First-principles data

r2SCAN gives alpha-cristobalite germanium dioxide a calculated smallest direct gap of 3.868 eV. In experiments on GeO2 (rutile, P42/mnm), the band gap is 4.68 eV (10 K, optical absorption).
rev-vdW-DF2 predicts that a 2D sheet of SnGeSb₄Te₈ in No. 12 (N = 2 layers) has a calculated smallest direct gap of 0.357 eV.
AM05 predicts that InSc₃N₄ in No. 139 has a calculated smallest direct gap of 0.606 eV.
HSE06+D3(BJ) gives the BiSbSTe₂ (010) surface in No. 8 (film thickness 8.4 Å) a calculated smallest direct gap of 1.088 eV.